- rock-salt lithium hydride, manganese-on-lithium substitution, 1 of 27 replaced: PBEsol0 (remark: doubtful) calculated max. energy gap near EF 2.982 eV
- Cu2InGaO4 [P-3m1], neutral In vacancy, 32-atom cell: DFT-HSE06 (remark: doubtful) calculated max. energy gap near EF 0.562 eV
- ordered Mg₀.₅Zn₀.₅O [P-4m2], neutral magnesium vacancy defect, 32 atoms per supercell: DFT-PBEsol calculated max. energy gap near EF 1.839 eV, calculated occupied-unoccupied gap 0.000 eV [experimental value: Mg0.5Zn0.5O (alloy, P63mc): band gap = 4.5 eV (film)]
- ordered Si₀.₅Ge₂.₅N₄ [Pm], neutral silicon on the germanium site (site 2 of 5), 28 atoms per supercell: HSE06@PBE calculated max. energy gap near EF 4.081 eV, calculated occupied-unoccupied gap 4.081 eV
- beta-manganese(II) pyrovanadate, neutral oxygen vacancy defect (2-fold site), 33 atoms per supercell: DFT-HSE06 (remark: not the ground state) calculated max. energy gap near EF 1.325 eV, calculated occupied-unoccupied gap 1.325 eV, net magnetic moment of the simulation cell (spin only) 32 μ_B, maximum spin magnetic moment on a single atom 4.030 μ_B [experimental value: undoped Mn2V2O7 (beta, monoclinic thortveitite-like, C2/m): band gap = 1.75 eV (powder, UV-vis diffuse reflectance)]
- GeSSe, neutral selenium on the germanium site in a sheet, supercell of 36 atoms at an in-plane biaxial strain of -1%: DFT-HSE06 calculated max. energy gap near EF 0.601 eV, calculated occupied-unoccupied gap 0.601 eV
- ordered Ga₀.₂₅Al₀.₇₅N [P3m1], with +3% equibiaxial strain applied parallel to (0001): HSE06+D3(BJ) calculated max. energy gap near EF 4.285 eV, calculated occupied-unoccupied gap 4.285 eV [experimental value: Ga0.25Al0.75N (alloy, P63mc): band gap = 5.2 eV (film, doped, 295 K, photoluminescence)]
- Cd₂ZnSTe₂ [P3m1], neutral tellurium on the cadmium site (next to 3 S and 1 Te), 24 atoms per supercell: HSE06@PBE calculated max. energy gap near EF 1.065 eV, calculated occupied-unoccupied gap 1.065 eV
- ordered W₀.₅Mo₀.₅Se₁.₇₅Te₀.₂₅ [Cm], neutral interstitial fluorine atom, 24 atoms per supercell: DFT (LDA) calculated max. energy gap near EF 0.647 eV, calculated occupied-unoccupied gap 0.000 eV
- Ga₃Al₃As₃SbP₂ [P31m]: DFT-PBEsol calculated max. energy gap near EF 1.084 eV, calculated occupied-unoccupied gap 1.084 eV
- SrSnS₃ [Pnma], neutral tin vacancy defect, 40 atoms per supercell: DFT-PBEsol calculated max. energy gap near EF 0.406 eV, calculated occupied-unoccupied gap 0.406 eV
- MgHg₃Zn₂S₆ [P3m1], neutral mercury vacancy defect (site 2 of 3), 36 atoms per supercell: DFT-PBE (remark: doubtful: the moment doesn't fit the electron count, so bands are partly filled on this k-mesh) calculated max. energy gap near EF 0.538 eV, calculated occupied-unoccupied gap 0.000 eV
- NaCuO [I4/mmm], neutral oxygen vacancy defect, 36 atoms per supercell: PBEsol+U+D3 calculated max. energy gap near EF 1.472 eV, calculated occupied-unoccupied gap 1.472 eV
- YSc2Ga2N5 [R-3m], neutral Y-on-Sc antisite, 30-atom cell: DFT-HSE06 calculated max. energy gap near EF 2.098 eV, calculated occupied-unoccupied gap 2.098 eV
- ordered In₀.₅Al₀.₅P₀.₇₅As₀.₂₅ [P1], +0.5% biaxial strain in the (001) plane, indexed on the ordered cell: HSE06@PBE calculated max. energy gap near EF 2.261 eV, calculated occupied-unoccupied gap 2.261 eV
- BiSbS₃ [Cm]: HSE03 calculated max. energy gap near EF 1.116 eV, calculated occupied-unoccupied gap 1.116 eV
- Cs2RbTaO8 [I-42m], F substituting for O (7-fold site), 1 in 16: HSE06+D3(BJ) calculated max. energy gap near EF 3.853 eV, calculated occupied-unoccupied gap 1.096 eV, net magnetic moment of the simulation cell (spin only) 1 μ_B, maximum spin magnetic moment on a single atom 0.305 μ_B
- 2H-WS2 [P63/mmc], neutral S interstitial, 24-atom cell: DFT-r2SCAN calculated max. energy gap near EF 0.928 eV, calculated occupied-unoccupied gap 0.928 eV [experimental value: undoped WS2 (P63/mmc): band gap = 1.4 eV (indirect, bulk)]
- ordered YSc₁.₅In₀.₅N₃ [Cm], neutral yttrium vacancy defect (site 1 of 2), 24 atoms per supercell: DFT-PBE calculated max. energy gap near EF 1.197 eV, calculated occupied-unoccupied gap 0.000 eV
- chalcopyrite CGSe [I-42d], arsenic-on-selenium substitution, 25% As-doped, under +1.2% (001) epitaxial strain: RPBE calculated max. energy gap near EF 0.632 eV, calculated occupied-unoccupied gap 0.000 eV [experimental value: undoped CuGaSe2 (I-42d): band gap = 1.63 eV]
- ordered W₀.₅Mo₀.₅O₃ [P4mm], neutral tungsten vacancy defect, 32 atoms per supercell: DFT-r2SCAN calculated max. energy gap near EF 1.472 eV, calculated occupied-unoccupied gap 0.000 eV
- GeC [P3m1], N substituting for C (site 4 of 5), 1 in 20: r2SCAN+D3(BJ)-ATM calculated max. energy gap near EF 1.387 eV, calculated occupied-unoccupied gap 0.000 eV
- zinc-blende Si₀.₅Ge₀.₅ [F-43m], antimony-on-silicon substitution, 1 of 16 replaced: DFT-PBEsol calculated max. energy gap near EF 0.476 eV, calculated occupied-unoccupied gap 0.000 eV [experimental value: Si0.5Ge0.5 (alloy, amorphous): optical gap = 1.43 eV (film, hydrogenated a-Si,Ge:H, about 50 at.% Ge, magnetron sputtered, Tauc plot)]
- rutile MgF2 [P42/mnm], neutral F vacancy, under -1.6% of biaxial strain in the (001) plane, 24-atom cell: HSE06@PBE calculated max. energy gap near EF 6.142 eV, calculated occupied-unoccupied gap 1.429 eV, net magnetic moment of the simulation cell (spin only) 1 μ_B, maximum spin magnetic moment on a single atom 0.040 μ_B [experimental value: undoped MgF2 (P42/mnm): band gap = 12.0 eV]